DFT results

When SrIr2In2 in P4/nmm is calculated with PET-MAD-S 1.6 (machine-learned potential), the volume per atom is 22.7 Å3/atom. We ran MEAM (force field) on the Ti-Pt compound Ti3Pt5 in P4/mmm, #123 and found that its volume per atom is 15.7 Å3/atom. In the lab, Ti3Pt5 (Ibam) shows a volume of 15.21 Å³/atom (diffraction). We ran DFT-r2SCAN on Au2Ag3 in Immm and found that its volume per atom is 17.4 Å3/atom. We ran PET-OMat-S (machine-learned potential) on the Ta-Pt-Zn compound Ta4Pt5Zn in P4/mmm, #123 and found that its volume per atom is 16.1 Å3/atom. When cesium sodium telluride (Cs7NaTe8) in Cm, #8 is calculated with SG4, the volume per atom is 41.8 Å3/atom. When cesium chromium fluoride (Cs3CrF6) in Fm-3m, #225 is calculated with r²SCAN+rVV10, the volume per atom is 20.3 Å3/atom. When the Ba-Zn-Ga compound Ba8ZnGa2 in C2/m, #12 is calculated with PET-MAD-S 1.6 (machine-learned potential), the volume per atom is 43.4 Å3/atom. We ran rVV10 on hafnium vanadium telluride (Hf2VTe6) in C2/m, #12 and found that its volume per atom is 29.9 Å3/atom. We ran DFT (LDA) on scandium vanadate in Cmcm, #63 and found that its volume per atom is 12.5 Å3/atom. When ScVO4 (I41/amd) is measured, the volume is 11.79 Å³/atom (296 K, diffraction). We ran DFT-HSE06 on orthorhombic cadmium diphosphide and found that its volume per atom is 23.4 Å3/atom. When CdP2 (Pna21) is measured, the volume is 23.07 Å³/atom (diffraction). We ran r²SCAN+D4 on Sr3GaO in Pm-3m and found that its volume per atom is 26.6 Å3/atom. When the Mn-Fe-Ni compound Mn2Fe2Ni3 in Imm2, #44 is calculated with DFT-PBEsol (remark: doubtful), the volume per atom is 10.3 Å3/atom.